{"formula": "orthorhombic GeSe", "xc": "rev-vdW-DF2", "lattice constant a [angstrom]": 11.07, "length of lattice vector b [angstrom]": 3.898, "c-axis lattice parameter [angstrom]": 4.373, "ρ [g/cm3]": 5.336, "mean nearest-neighbour distance [angstrom]": 2.585, "average layer-to-layer distance [angstrom]": 5.534, "lab value": "a = 10.842, b = 3.839, c = 4.395 Å (295 K, powder XRD, on the paper's own axes), density 5.6 g/cm³ (orthorhombic, 298 K)"}